DFT results

rev-vdW-DF2 gives Hf2TaSe6 in C2/m an atomic volume of 24.7 Å³/atom.

PBEsol predicts that Ti8Cd3Cu in C2/m has an atomic volume of 16.9 Å³/atom.

PET-MAD-S 1.6 (machine-learned potential) predicts that chalcopyrite AgTlS2 has an atomic volume of 25.7 Å³/atom.

Stillinger-Weber (force field) predicts that Hg2Zn2S2TeSe in Cm has an atomic volume of 25.0 Å³/atom.

HSE06 predicts that Y2ScHf3Ir6 in Immm has an atomic volume of 17.9 Å³/atom.

r2SCAN gives Cd2SnGeP2As2 in C2 an atomic volume of 25.3 Å³/atom.

r2SCAN predicts that BaIr2B2 in I4/mmm has an atomic volume of 17.8 Å³/atom.

HSE06 predicts that Mg3RuPd2Ge3 in P-62m has an atomic volume of 16.0 Å³/atom.

PBEsol gives BaSr3Sb2O in I4mm an atomic volume of 30.9 Å³/atom.

MACE-MPA-0 (machine-learned potential) gives Rb2PdH2 in I4/mmm an atomic volume of 23.9 Å³/atom.

PET-OMat-S (machine-learned potential) predicts that BeNaAgSiSe4 in I-4 has an atomic volume of 23.6 Å³/atom.

PBEsol gives La4YIn5 in P4/mmm an atomic volume of 28.7 Å³/atom.

r2SCAN predicts that Mn4ZrTiSe8 in P-1 has an atomic volume of 21.9 Å³/atom.

PET-MAD-S 1.6+D3(BJ) (machine-learned potential) gives CaIn2S4 in I422 an atomic volume of 24.0 Å³/atom. When CaIn2S4 (Fd-3m) is measured, the volume is 22.33 Å³/atom (diffraction).

PBEsol gives ordered Pd5Zn0.25Cd0.75 in I4/mmm an atomic volume of 15.0 Å³/atom.

EAM (force field) gives MgZrCo2 in Fm-3m an atomic volume of 16.0 Å³/atom.